First-principles data

[r2SCAN] trigonal BaSrIn4O8 in P-31m, no. 162: atomic volume = 17.7 Å3/atom
[BEEF-vdW] orthorhombic MnFe3PdNi5 in Pmm2, no. 25: atomic volume = 12.1 Å3/atom
[HSE06+D3] C6H6O4 in P21: atomic volume = 9.5 Å3/atom; vs experiment: volume = 9.73 Å³/atom (173 K, diffraction)
[PET-OMat-S (machine-learned potential)] B2 CoFe in Pm-3m, +4.5% biaxial strain in the (110) plane: atomic volume = 12.1 Å3/atom; vs experiment: unstrained CoFe (Pm-3m): volume = 11.66 Å³/atom (diffraction)
[LDA] theta-TaN: atomic volume = 10.4 Å3/atom; vs experiment: volume = 10.78 Å³/atom (diffraction)
[LDA] orthorhombic UFeS3 in Cmcm, no. 63: atomic volume = 15.5 Å3/atom
[PBEsol] triclinic SnSc2Se2Te2 in P1, no. 1: atomic volume = 27.2 Å3/atom
[PET-MAD-S 1.6 (machine-learned potential)] trigonal GaAlPAs in P3m1, no. 156, +3% (0001) biaxial strain: atomic volume = 22.7 Å3/atom
[LDA] cubic Mn3Pt in Pm-3n, no. 223, ↑↑ spin arrangement (remark: doubtful): atomic volume = 11.5 Å3/atom; vs experiment: Mn3Pt (Pm-3m): volume = 14.08 Å³/atom (diffraction)
[PBEsol] cubic Co5O8 in F-43m, no. 216: atomic volume = 9.6 Å3/atom
[HSE06] trigonal ordered Ta0.5Nb0.5Pt2 in P-3m1, no. 164: atomic volume = 16.3 Å3/atom
[rigid-ion Morse (force field)] MgZn5O6 in C222, -1.6% biaxial strain in the (010) plane: atomic volume = 11.6 Å3/atom
[HSE06] Ti2Cr2C3N in R-3m: atomic volume = 8.8 Å3/atom
[PBEsol] monoclinic Zr3Pd2Si4 in C2/m, no. 12: atomic volume = 16.3 Å3/atom
[r2SCAN] rhombohedral Hg3Mg4S3Te4 in R3m, no. 160: atomic volume = 29.7 Å3/atom
[rVV10] triclinic C14H8AuP6O2 in P-1, no. 2, 3 GPa: atomic volume = 11.4 Å3/atom